* CsLiMoO4 (space group I-4): r2SCAN meta-GGA theoretical smallest direct gap 5.03 eV [lab value: CsLiMoO4 (F-43m): optical gap = 4.2 eV (single crystal, optical absorption edge)]
* Cs3NaMo2O8 (space group P-3m1): r2SCAN meta-GGA theoretical smallest direct gap 5.02 eV
* Ba<sub>2</sub>Sc<sub>2</sub>O<sub>5</sub> (space group Ima2): HSE06 hybrid DFT theoretical smallest direct gap 4.21 eV
* Li<sub>2</sub>ThTe<sub>3</sub> (space group C2/m): HSE06 hybrid DFT theoretical smallest direct gap 1.85 eV